Simulation summary

| crystal | symmetry | case | functional | result | expt. |
|---|---|---|---|---|---|
| ordered InP0.2As0.8 | I-4 | +1% biaxial strain in the (001) plane | DFT (PBEsol) | lowest zone-center optical phonon frequency (negative if imaginary) 58.95 cm^-1 | - |
| Na1 Nb1 O3 | R3c | - | DFT (PBEsol) | lowest zone-center optical phonon frequency (negative if imaginary) 84.60 cm^-1 | - |
| 6H-SiC | P63mc | - | DFT (PBE) | lowest zone-center optical phonon frequency (negative if imaginary) 140.5 cm^-1; average electronic part of the relative permittivity 7.111; static refractive index n(0) averaged over directions 2.667; refractive index difference ne − no 0.045 | electronic permittivity = 6.52 (6H), refractive index = 2.6 (6H, visible range), size of the birefringence = 0.043 (6-layer polytype, at 589 nm, Thibault's sodium-light value) |
| Al1 La6 Pb1 | P4/mmm | - | DFT (PBE) | lowest zone-center optical phonon frequency (negative if imaginary) 54.04 cm^-1 | - |
| Al1 Ba2 O6 Ta1 | Fm-3m | - | DFT-LDA | lowest zone-center optical phonon frequency (negative if imaginary) 143.4 cm^-1 | - |
| Ge1 Se1 | - | 2D sheet | DFT (PBE) | lowest zone-center optical phonon frequency (negative if imaginary) 73.79 cm^-1 | - |
| ordered In0.25Ga0.75N | Pm | - | r2SCAN+D3(BJ)-ATM | lowest zone-center optical phonon frequency (negative if imaginary) 106.4 cm^-1 | - |
| ordered In0.5Ga0.5Se | - | 2D sheet, +2.4% biaxial strain in its plane | PET-OMat-S (machine-learned potential) | lowest zone-center optical phonon frequency (negative if imaginary) 43.00 cm^-1 | - |
| Ag1 Au1 Br2 O8 | R3m | - | MACE-MPA-0+D3(BJ) (machine-learned potential) | lowest zone-center optical phonon frequency (negative if imaginary) -68.31 cm^-1 | - |
| ordered Si0.5Ge0.5 | Pmma | +1.8% shear strain between [010] and [100] | MACE-MPA-0 (machine-learned potential) | lowest zone-center optical phonon frequency (negative if imaginary) 106.7 cm^-1 | - |
| La1 Pd1 Sn1 | F-43m | - | DFT (PBEsol) | lowest zone-center optical phonon frequency (negative if imaginary) 99.67 cm^-1 | - |
| ordered GaSe0.5S0.5 | - | 2D sheet | PET-OMat-S (machine-learned potential) | lowest zone-center optical phonon frequency (negative if imaginary) 57.38 cm^-1 | - |
| Cd2AsCl | P3m1 | - | PBE+D3(BJ) | lowest zone-center optical phonon frequency (negative if imaginary) 27.62 cm^-1 | - |
| Hf1 Nb1 O4 | R-3m | - | SevenNet-l3i5 (machine-learned potential) | lowest zone-center optical phonon frequency (negative if imaginary) 85.67 cm^-1 | - |
| C3 Ta2 W1 | P-3m1 | - | PET-OMat-S (machine-learned potential) | lowest zone-center optical phonon frequency (negative if imaginary) 69.65 cm^-1 | - |
| Cl2 Fe1 | R-3m | - | r2SCAN+rVV10 | lowest zone-center optical phonon frequency (negative if imaginary) 159.2 cm^-1 | - |